DFT results

body-centered cubic zirconium, external pressure of 0.5 GPa / rSCAN / average volume per atom 22.7 Å3/atom; vs expt.: Zr (Im-3m) at ambient pressure: volume = 23.72 Å³/atom (diffraction)
Li2AuP [Cmcm] / GGA-PBE / average volume per atom 17.0 Å3/atom